{"compound": "2H-WS2", "space_group": "P63/mmc", "method": "SCAN", "calculated smallest direct gap [eV]": 1.841, "expt.": "smallest direct gap 1.97 eV (roughly, as the A exciton's energy, at an unstated temperature, by spectroscopic ellipsometry, on exfoliated multilayer flakes)"}
{"compound": "Sc₂H₃P₃O₉", "space_group": "P6₃/m, no. 176", "system": "biaxial ε_∥ = +1.2%, (0001) plane", "method": "HSE03", "calculated smallest direct gap [eV]": 6.376}
{"compound": "InGaSnO5", "space_group": "P2/m", "method": "PBE0@PBE", "calculated smallest direct gap [eV]": 3.617}
{"compound": "ordered Hf₀.₅Zr₀.₅O₂", "space_group": "I4₁md, no. 109", "method": "PBEsol+U", "calculated smallest direct gap [eV]": 3.636}
{"compound": "NaAuC₂N₂", "space_group": "R3̄, no. 148", "system": "under an applied pressure of 7.5 GPa", "method": "HSE", "calculated smallest direct gap [eV]": 0.971}
{"compound": "Cs₄As₃Cl₃", "space_group": "Cm, no. 8", "system": "+2% equibiaxial strain in (001), other strain components zero", "method": "GGA-PBE", "calculated smallest direct gap [eV]": 0.459}
{"compound": "CdSnO₃", "space_group": "Cm, no. 8", "method": "PBE0@PBE", "calculated smallest direct gap [eV]": 2.364, "expt.": "CdSnO3 (Pnma): optical gap 3.0 eV (at an unstated temperature)"}
{"compound": "InGaAl₂Se₆", "space_group": "R3, no. 146", "method": "HSE06@PBE", "remark": "doubtful: the step to a band edge, which was taken from another method's bands, may not hold here", "calculated smallest direct gap [eV]": 1.117}
{"compound": "TeMoO6", "space_group": "Cmcm", "method": "HSE06@PBE", "remark": "doubtful: the step to a band edge, which was taken from another method's bands, may not hold here", "calculated smallest direct gap [eV]": 1.715}
{"compound": "calcite-type GaBO₃", "method": "HSE", "calculated smallest direct gap [eV]": 6.301}
{"compound": "ordered Ge₀.₂₅Si₀.₇₅", "space_group": "R3m, no. 160", "system": "biaxial ε_∥ = +1.5%, (0001) plane", "method": "GFN1-xTB (tight binding)", "calculated smallest direct gap [eV]": 0.844}
{"compound": "Lu2O3", "space_group": "P-4m2", "method": "GGA-PBEsol", "calculated smallest direct gap [eV]": 1.091, "expt.": "Lu2O3 (Ia-3): band gap 5.79 eV (optical spectra)"}